WTe2 in Pmn21, -3.6% biaxial strain in the (001) plane by r²SCAN+D3(BJ) → volume per atom 24.9 Å³ per atom
ordered Mg0.4Zn0.6O in Cm, #8, -2.4% (001) biaxial strain by MACE-MPA-0 (machine-learned potential) → volume per atom 12.1 Å³ per atom
VSnS3Se in P3m1 by PBE+D3(BJ) → DOS spin polarization near E_F 87.67 %, highest spin moment of any atom 1.150 μB
tetradymite-type Sb2SeTe2, +0.75% (0001) biaxial strain by PBE+D3(BJ) (remark: without LO-TO splitting) → maximum zone-center phonon frequency (no LO-TO splitting) 177 cm^-1; vs expt.: unstrained Sb2SeTe2 (rhombohedral tetradymite-type, R-3m): highest zone-centre phonon = 168 cm⁻¹ (300 K, polarised micro-Raman)